Calculated properties

crystal; symmetry; case; method; remark; result; experiment
φ-AgIn2; I4/mcm, #140; -; r2SCAN+SOC; -; electronic density of states near the Fermi level (within about 0.2 eV) 0.388 states/eV per atom; -
ZnAl2GeO6; R3, #146; -; rigid-ion Morse (force field); -; V/N 9 Å³ per atom; -
Mo-W-V compound MoWV4; F-43m, #216; -; HSE; -; ΔHf -0.1 eV atom⁻¹; -
Ca6Te2S3Se; C2, #5; -; LDA; -; V/N 25 Å³ per atom; -
Ni-Au-Ga compound Ni2AuGa; P4/mmm, #123; -1.2% (001) biaxial strain; r²SCAN; -; lowest ω_opt(Γ) (< 0 if imaginary) 94.88 cm-1; -
Fe2CoPb; F-43m; -; HSE; -; calculated band gap 0.0 eV; -
BaPtGaSn2; I4mm; -; r²SCAN; -; "e-ph resistivity at room temperature (I ∥ ab) 29.13 uOhm cm; ρc (phonon-limited, 300 K) 21.51 uOhm cm; EPC constant λ 0.375; electron MFP at room temperature 10.95 nm"; -
ZnHgTi2O6; R3; +2.4% uniaxial strain along [0001]; r²SCAN; -; static k value 30; -
BaSr2ZnTe4; P2/m; -; rMS-RPBEl; -; ΔHf -1.3 eV atom⁻¹; -
CdBe4S2Se3; Imm2; +3% uniaxial strain along [010]; HSE; -; calculated min. direct gap 3.071 eV; -
ZnSbSe; Pmn2_1, #31; -; HSE; -; electronic density of states near the Fermi level (within about 0.2 eV) 0.268 states/eV per atom; -
beta-Y2Si2O7; C2/m; -2% biaxial strain in the (001) plane; HISS; -; calculated min. direct gap 7.694 eV; -
La-Y-Cd compound LaY2Cd; P4/mmm, #123; -; PET-MAD-S 1.6 (machine-learned potential); -; ΔHf -0.2 eV atom⁻¹; -
Ti3NiRh2; P4/mmm; -; GGA-PBEsol; -; V/N 14 Å³ per atom; -
RbSrCO3F; P-6m2, #187; -; HSE; -; calculated band gap 6.1 eV; -
D022-TiGa3; I4/mmm, #139; -; GGA-PBEsol; -; bulk modulus B0 113 GPa; -
LiNbO2; R3m; -; MACE-MPA-0 (machine-learned potential); -; V/N 10 Å³ per atom; LiNbO2 (P63/mmc): volume 9.66 Å³/atom (diffraction)
CdZn3Se4; R3m; -; evGW0@r2SCAN; -; calculated band gap 2.1 eV; CdZn3Se4 (alloy, F-43m): band gap 2.46 eV (film, 15 K, photoluminescence)
Mg2Cd3S3Te2; R3m; -; GGA-PBEsol; -; V/N 28 Å³ per atom; -
TiNiGe half-Heusler; -; -; LDA; -; bulk modulus B0 175 GPa; -
HgBe3S2Te2; R3m; -; r2SCAN+rVV10; -; V/N 21 Å³ per atom; -
TiW4; I4/m; -; MACE-MPA-0 (machine-learned potential); -; "elastic stiffness constant C44 100.2 GPa; Poisson's ratio (Voigt–Reuss–Hill average) 0.324; longitudinal acoustic velocity (polycrystalline average) 5.269 km s⁻¹; polycrystalline transverse sound velocity 2.687 km s⁻¹; Debye temperature from elastic constants 355.1 K"; -
Mn3HgS2Se2; R3m, #160; -; optB86b-vdW; "not the ground state; doubtful: it includes the strain energy of another functional's geometry"; ΔHf -0.3 eV atom⁻¹; -
AlB2N3; P-4m2; at 3 GPa; GGA-PBEsol; -; lowest ω_opt(Γ) (< 0 if imaginary) 187.3 cm-1; -